First-principles data

cubic H₆RuSr₂ (space group Fm-3m); r2SCANh; V/N 12.1 Å^3/atom [expt.: volume = 12.19 Å³/atom (diffraction)]
orthorhombic AuB₂SiV₄ (space group Amm2); DFT (PBEsol); V/N 12.0 Å^3/atom
orthorhombic Ba₄S₂Sb (space group Cmcm); DFT (PBEsol); V/N 36.7 Å^3/atom
trigonal As₂CaCu₂ (space group P-3m1); r2SCAN meta-GGA; V/N 19.1 Å^3/atom
monoclinic Fe₂Ni₆Pt (space group C2/m); DFT (PBEsol); V/N 11.2 Å^3/atom
HfTi3N4Se2 (space group Cm); PET-OMat-S (machine-learned potential); V/N 13.6 Å^3/atom
Ba4ZnCuH12 (space group Cmmm); MACE-MPA-0 (machine-learned potential); V/N 13.9 Å^3/atom
triclinic Ge₂Nb₂Si₄Ta (space group P1); PET-OMAD-S (machine-learned potential); V/N 14.9 Å^3/atom
Co12HfTiSi8 (space group P-6m2); r2SCAN meta-GGA; V/N 11.5 Å^3/atom
monoclinic ordered GaTe₀.₂₅Se₀.₅S₀.₂₅ (space group Pm); r2SCAN+D3(BJ); V/N 25.5 Å^3/atom
trigonal AgCo (space group P3m1); EAM (force field); V/N 14.3 Å^3/atom
orthorhombic AlLiSe₄Sn (space group Imma); SevenNet-0 (machine-learned potential); V/N 23.7 Å^3/atom
monoclinic ordered In₂Te₀.₂₅Se₀.₂₅S₀.₅ (space group Cm); r2SCAN meta-GGA; V/N 27.1 Å^3/atom
monoclinic ordered HfS₀.₂Se₁.₆Te₀.₂ (space group Cm); r2SCAN+D3(BJ); V/N 25.7 Å^3/atom
monoclinic ordered BeGeP₀.₅Sb₁.₅ (space group C2); MACE-MPA-0+D3(BJ) (machine-learned potential); V/N 22.7 Å^3/atom
orthorhombic BaGe₃Sr (space group Cmcm); r2SCAN meta-GGA; V/N 28.6 Å^3/atom